{"formula": "Ti2VAu", "sg": "Ama2", "xc": "PET-OMat-S (machine-learned potential)", "atomic volume [Å3/atom]": 15.9}
{"formula": "Ti7Mo6", "sg": "R-3m", "xc": "PBEsol", "electronic DOS in a window of about ±0.4 eV centered on the Fermi energy [states/eV per atom]": 1.070}
{"formula": "MoNiAg₂Al₆", "sg": "#38", "case": "-2% uniaxial strain along [100]", "xc": "PBEsol+DMFT", "highest long-lived on-site d-electron moment in the paramagnetic (PM) phase [μB]": 0.122, "max. d-shell μ_inst [μB]": 1.642, "quasiparticle mass renormalisation": 1.069}
{"formula": "MgCd3Se4", "sg": "R3m", "xc": "PBEsol", "computed smallest valence-to-conduction band gap at the same k-point [eV]": 0.803}
{"formula": "EuCuSF", "sg": "#129", "case": "-1% uniaxial strain along [001]", "xc": "TASK", "total magnetic moment per atom [μ_B/atom]": 1.75}
{"formula": "In₂GeTe₄", "sg": "#119", "xc": "r²SCAN", "electronic DOS in a window of about ±0.2 eV centered on the Fermi energy [states/eV per atom]": 0.531}
{"formula": "ZnSiSbP", "sg": "I212121", "case": "on the lattice of ZnSiSbAs", "xc": "HSE06", "computed energy gap [eV]": 1.08}
{"formula": "CrFeIr₂", "sg": "#47", "xc": "SevenNet-0 (machine-learned potential)", "remark": "doubtful: it relaxed to a cell whose proportions differ from the given one's by over 8%", "bulk elastic modulus [GPa]": 231}
{"formula": "ZrFe2Sn", "sg": "Fm-3m", "xc": "r²SCAN", "atomic volume [Å3/atom]": 14.9}
{"formula": "CSi5", "sg": "R32", "case": "+0.5% biaxial strain in the (0001) plane", "xc": "HSE06", "computed smallest valence-to-conduction band gap at the same k-point [eV]": 1.558, "energy difference ΔE with respect to the unstrained lattice [meV atom⁻¹]": 0.779, "avg. in-plane stress (+ = tension) [GPa]": 1.559}
{"formula": "MnFe₆", "sg": "#12", "case": "+2% uniaxial strain along [010]", "xc": "HSE06", "remark": "not the ground state; doubtful: it relaxed to a cell whose proportions differ from the given one's by over 8%", "electronic DOS in a window of about ±0.2 eV centered on the Fermi energy [states/eV per atom]": 0.402, "DOS spin polarization near EF [%]": -47.63, "largest on-site spin moment [μB]": 3.984, "energy difference ΔE with respect to the unstrained lattice [meV atom⁻¹]": 4.495, "uniaxial stress (+ tensile, − compressive) [GPa]": 5.037}
{"formula": "CuCo₄", "sg": "#87", "xc": "r²SCAN", "total magnetic moment per atom [μ_B/atom]": 1.44}
{"formula": "ordered Si₃.₅Ge₀.₅C₃", "sg": "#160", "case": "at 1 GPa", "xc": "r2SCAN+rVV10", "lattice parameter a [Å]": 3.048, "mean nearest-neighbour (NN) spacing [Å]": 1.916, "shortest Ge nearest-neighbour distance [Å]": 2.485, "d_max from Ge to its first coordination shell [Å]": 2.485}
{"formula": "Au₅Cu₃", "sg": "#107", "xc": "PBEsol", "electronic DOS in a window of about ±0.2 eV centered on the Fermi energy [states/eV per atom]": 0.276, "elastic stiffness constant C11 [GPa]": 207.6, "elastic stiffness constant C12 [GPa]": 149.2, "elastic stiffness constant C13 [GPa]": 163.1, "elastic stiffness constant C33 [GPa]": 179.1, "elastic stiffness constant C44 [GPa]": 49.85}
{"formula": "ZnS", "sg": "#156", "expt.": "ZnS (P63mc): volume 19.81 Å³/atom (diffraction)", "xc": "HSE06", "atomic volume [Å3/atom]": 20.0}
{"formula": "C3H3N3S3", "sg": "P-1", "case": "at 1 GPa", "expt.": "C3H3N3S3 (P-1): a = 6.969, b = 8.807, c = 11.356 Å (single crystal, 173 K, single-crystal X-ray diffraction, on the paper's own axes)", "xc": "r2SCAN+D3(BJ)", "cell length b [Å]": 8.723, "c-axis lattice parameter [Å]": 11.17, "crystal density [g/cm³]": 1.945, "mean nearest-neighbour (NN) spacing [Å]": 1.265, "shortest H nearest-neighbour distance [Å]": 1.023, "d_max from H to its first coordination shell [Å]": 1.030}